Calculated properties

HSE06 gives Cr$_{6}$SnGe in P$\bar{6}$m2 (1 + 1 superlattice) a V/N of 13.1 Å3/atom.
PBEsol gives WPd4 in I4/m a V/N of 14.5 Å3/atom.
PBEsol gives TiTaRuNi$_{3}$ in R3m a V/N of 13.0 Å3/atom.
r2SCAN+D3(BJ) gives GeS$_{2}$ in P2$_{1}$/c a V/N of 24.1 Å3/atom. Experimentally, GeS2 (I-42d) has a volume of 22.88 Å³/atom (diffraction).
HSE06 predicts that HfZrNi$_{2}$Si$_{2}$Ge$_{2}$ in Pm (2 + 2 superlattice) has a V/N of 15.4 Å3/atom.
PET-OMat-S (machine-learned potential) predicts that D022 VNi$_{3}$ has a V/N of 11.2 Å3/atom. In the lab, it shows a volume of 11.14 Å³/atom (diffraction).
SevenNet-l3i5 (machine-learned potential) gives Sc$_{2}$NiPd in P4/mmm (2 + 2 superlattice) a V/N of 17.1 Å3/atom.
PBEsol predicts that Nb2IrPtSi2 in P21/c (2 + 2 superlattice) has a V/N of 14.8 Å3/atom.